[DD-r²SCANH with spin-orbit coupling] Cu3NbSe4 in I-42m: calculated band gap = 0.6 eV; vs expt.: Cu3NbSe4 (P-43m): band gap = 2.14 eV (powder, optical absorption)
[HSE06] Rb2(NO2)(OH)·H2O in Pm: calculated minimum direct band gap = 4.35 eV
[r²SCAN+rVV10] KCd4As3 in P4/mmm: magnetization M = 0.0 μB per atom
[r²SCAN+rVV10] LiAuI2 in F222: magnetization M = 0.0 μB per atom
[PBEsol, quasi-harmonic to first order] MgAl2S4 in I-42m: orientationally averaged linear TEC α at T = 300 K (GGA-PBEsol) = 6.1 10⁻⁶/K, average α_L (PBEsol, 300–1000 K) = 7.1 10⁻⁶/K, average Grüneisen parameter at 300 K (PBEsol) = 0.46
[r²SCAN+rVV10] CaHgO2 in R-3m: calculated Kane energy E_P of the lowest direct interband transition = 0.00 eV
[r2SCAN] Ca2TiTaN4 in R-3m: crystallographic density D_x = 6.43 g/cm^3, E_hull (compound itself excluded from the hull) = 68 meV/atom, atomisation energy per atom = 6.02 eV per atom, total DOS at the Fermi energy = 0.19 per eV per atom
[r²SCAN+rVV10] Ti2In12N in P-3m1: magnetization M = 0.0 μB per atom
[r²SCAN, of the electrons alone, at long wavelengths] ThNI in P4/nmm: n_max − n_min = 0.257, refractive index n = 2.387
[HSE06 with spin-orbit coupling where it matters] SrZn2N2 in P-3m1: electron band mass = 0.17 m0
[r2SCAN] Mg2VN3 in Pna2_1: crystallographic density D_x = 3.25 g/cm^3, E_hull (compound itself excluded from the hull) = 6 meV/atom, atomisation energy per atom = 4.90 eV per atom
[r²SCAN+rVV10] Mg(BF4)2 in P1: crystallographic density D_x = 2.88 g/cm^3, E_hull (compound itself excluded from the hull) = 19 meV/atom, atomisation energy per atom = 5.25 eV per atom